Computed values

hcp Li (P63/mmc)
functional: PBE+D3
D(E) averaged from about 0.2 eV below to about 0.2 eV above EF: 0.478 states/eV per atom
average Fermi velocity: 7.853 10⁵ m/s

calcium zirconium tin carbide (Ca₃Zr₃Sn₂C₂) (P4̄m2), biaxially strained by -1% in the (100) plane
functional: SevenNet-0 (machine-learned potential)
strain-induced change in total energy: 1.926 meV per atom
average in-plane stress (tensile positive): -1.505 GPa

ReMoO6 (P4212)
functional: rSCAN
computed energy gap: 0.00 eV

GeTe (P63/mmc)
functional: DFT (PBE)
compression modulus: 47 GPa
measured: GeTe (rhombohedral, R3m): bulk modulus = 38.7 GPa (ceramic, 300 K, derived from ultrasonic sound velocities)

SnGe₂SiO₈ (P2/m), biaxially strained by -1% in the (001) plane
functional: RPBE
computed smallest direct gap: 2.002 eV

lanthanum zinc carbide (LaZn₃C₂) (P6/mmm)
functional: WC
computed energy gap: 0.00 eV

wurtzite aluminum antimonide (P6₃mc), biaxially strained by +1% in the (0001) plane
functional: SevenNet-l3i5 (machine-learned potential)
strain-induced change in total energy: 1.527 meV per atom
average in-plane stress (tensile positive): 0.816 GPa

Li₄Nb₃Mn₃Te₂O₁₆ (Cm), uniaxial strain ε = -1.2% along [010]
functional: DFT (r2SCAN)
remark: not the ground state
net magnetic moment μ: 0.52 μ_B/atom

rock-salt zirconium mononitride, biaxially strained by +1.5% in the (110) plane
functional: DFT (PBEsol)
computed energy gap: 0.00 eV
measured: unstrained ZrN (Fm-3m): band gap = 0 eV (a metal, no gap)

Mg2SnGeO6 (R3), at 8 GPa
functional: DFT (PBEsol)
lowest zone-centre optic mode frequency (negative when imaginary): 176.3 cm^-1

TlO₄Cl (F4̄3m), biaxially strained by -1.5% in the (001) plane
functional: hybrid DFT (HSE06)
computed smallest direct gap: 6.325 eV

Cd₂SSe (R3̄m)
functional: DFT (PBEsol)
volume per atom: 20.9 A^3/atom

Ti2O3 (P-31c)
functional: DFT (PBEsol)
net magnetic moment μ: 0.01 μ_B/atom

Pb₃S₂Se (P3̄m1)
functional: MACE-MPA-0 (machine-learned potential)
volume per atom: 28.3 A^3/atom

palladium cobalt tin antimonide (PdCoSn₂Sb₄) (C2/m)
functional: DFT (PBE)
volume per atom: 25.4 A^3/atom

MgZn3S4 (P3m1), on the lattice of CdZn3S4
functional: DFT (PBE)
computed energy gap: 2.08 eV
measured: Zn0.75Mg0.25S (alloy, P63mc): band gap = 3.95 eV (film, 300 K, optical transmission)

hafnium tantalum niobium carbide (Hf₂TaNbC₄) (C2/m), biaxially strained by -1% in the (001) plane
functional: PET-OMat-S (machine-learned potential)
volume per atom: 11.7 A^3/atom

Ca₃Ga₈ intermetallic (Immm)
functional: r2SCAN+rVV10
volume per atom: 20.9 A^3/atom

Ti2CdN2 (P4mm), at 10 GPa
functional: DFT (r2SCAN)
D(E) averaged from about 0.2 eV below to about 0.2 eV above EF: 0.400 states/eV per atom

titanium cobalt nickel silicide (TiCoNiSi₆) (P3m1), at 5 gigapascals
functional: revPBE
D(E) averaged from about 0.2 eV below to about 0.2 eV above EF: 0.252 states/eV per atom

magnesium lanthanum aluminum oxide (MgLaAlO₄) (I4mm)
functional: MACE-MPA-0 (machine-learned potential)
volume per atom: 12.6 A^3/atom

Fe4Co3Ni (Cmmm)
functional: DFT (PBEsol)
net magnetic moment μ: 2.13 μ_B/atom

Ag₃Cu₃Sn₂ intermetallic (Pm), uniaxial strain ε = +1% along [001]
functional: DFT (PBE)
volume per atom: 17.1 A^3/atom

sodium lithium bismuth sulfide (NaLi₂Bi₃S₆) (C2/m), biaxially strained by +3% in the (010) plane
functional: DFT (r2SCAN)
remark: without LO-TO splitting
top zone-centre optical mode: 256 cm^-1

Ni3Fe (R-3m)
functional: DFT (PBEsol)
net magnetic moment μ: 1.08 μ_B/atom
measured: Ni3Fe (Cu3Au type, Pm-3m): saturation moment per atom = 1.2 μB (ordered, approximate)

Mg3Zn2O5 (R-3m), at 2 GPa
functional: DFT (PBE)
lattice constant a: 3.018 Å
unit-cell parameter c: 36.94 Å
ρ: 4.849 g/cm³
mean nearest-neighbor separation: 2.126 Å
shortest center-to-vertex distance in the Mg coordination polyhedron: 2.110 Å
longest Mg–X distance (X = first-shell neighbor): 2.128 Å

GeBiSbSe₄, 2D slab
functional: DFT (r2SCAN)
ionization potential: 5.74 eV

CoAu₂InSn intermetallic (P3m1)
functional: DFT (PBEsol)
net magnetic moment μ: 0.31 μ_B/atom

Cd₈SSe₇ (Pm), +1.5% [100]/[010] shear strain
functional: Stillinger-Weber (force field)
strain-induced change in total energy: 0.601 meV per atom
stress in shear: 0.470 GPa

Na₂Ca₆BiSbO₁₂ (R3̄)
functional: DFT (PBE)
volume per atom: 13.9 A^3/atom

Li₂ScTaIr₄ intermetallic (R3̄m)
functional: rSCAN
D(E) averaged from about 0.2 eV below to about 0.2 eV above EF: 0.418 states/eV per atom

tantalum niobium nitride (TaNbN₂) (Pmm2), at 1.5 gigapascals
functional: MACE-MPA-0 (machine-learned potential)
volume per atom: 10.9 A^3/atom